First-principles data

hexagonal LaRu$_3$Si$_2$ (lanthanum ruthenium silicide) [P6/mmm, No. 191], ε_[0001] = -3%, uniaxial / MACE-MPA-0 (machine-learned potential) / average volume per atom 16.9 Å^3/atom [expt.: unstrained LaRu3Si2 (P63/m): volume 16.55 Å³/atom (diffraction)]
gallium mononitride (GaN), (11-20) biaxial strain, ε = -3% / Stillinger-Weber (force field) / energy relative to the unstrained structure 25.38 meV/atom / average in-plane stress (tensile positive) -12.00 GPa
SrMg2Sb2 [P-3m1] / PBEsol+D3(BJ) / hole eff. mass (directional harmonic avg.) 0.220 m0
cubic barium metatitanate [Pm-3m, No. 221], at p = 3 GPa / rigid-ion Morse (force field) / average volume per atom 12.6 Å^3/atom [expt.: BaTiO3 (Pm-3m) at ambient pressure: volume 12.86 Å³/atom (diffraction)]
Sr2Cd4TlIn [R-3m] / PBEsol / average volume per atom 25.8 Å^3/atom
rhombohedral Zr$_3$TiN$_4$ (zirconium titanium nitride) [R-3m, No. 166] / PBEsol / N(E) within ~0.2 eV of E$_F$ 0.329 states/eV per atom
trigonal YScAlN$_3$ (yttrium scandium aluminum nitride) [P3m1, No. 156] / r2SCAN / electron band mass 0.31 m0
monoclinic In$_2$Al$_3$NP$_4$ [Cm, No. 8], (010) biaxial strain, ε = -2% / HSE06@PBE / calculated bandgap 1.66 eV
Al6PAs3Sb2 [P3m1], at 6 GPa / PBE / volume change -7.901 %
tetragonal LiScCoH$_5$ (lithium scandium cobalt hydride) [P4/nmm, No. 129], (001) biaxial strain, ε = -1.5% / HSE06 (remark: doubtful: the step to a band edge, which was taken from another method's bands, may not hold here) / calculated bandgap 1.36 eV
rhombohedral RuFe$_3$Si$_4$ (ruthenium iron silicide) [R3, No. 146] / PBEsol / average volume per atom 11.3 Å^3/atom
rhombohedral TiFe$_3$O$_6$ (titanium iron oxide) [R3, No. 146] / PBE+U / net spin moment 0.40 μB per atom
trigonal Mg$_6$S$_4$TeSe [P3, No. 143], (0001) biaxial strain, ε = -1.2% / PBE0@PBE / calculated bandgap 4.30 eV
monoclinic BaSrHfZrO$_6$ [P2/m, No. 10], at p = 6 GPa / RPBE / average volume per atom 14.4 Å^3/atom
orthorhombic Ni-Cu-Zn compound NiCuZn$_2$ [Pmmm, No. 47] / PBE / transverse acoustic velocity v$_T$ in polycrystalline form 2.228 km/s / Debye characteristic temperature from elastic data 321.2 K
tetragonal PbLaAlO$_4$ (lead lanthanum aluminum oxide) [I4mm, No. 107] / SevenNet-l3i5 (machine-learned potential) / bulk modulus K 139 GPa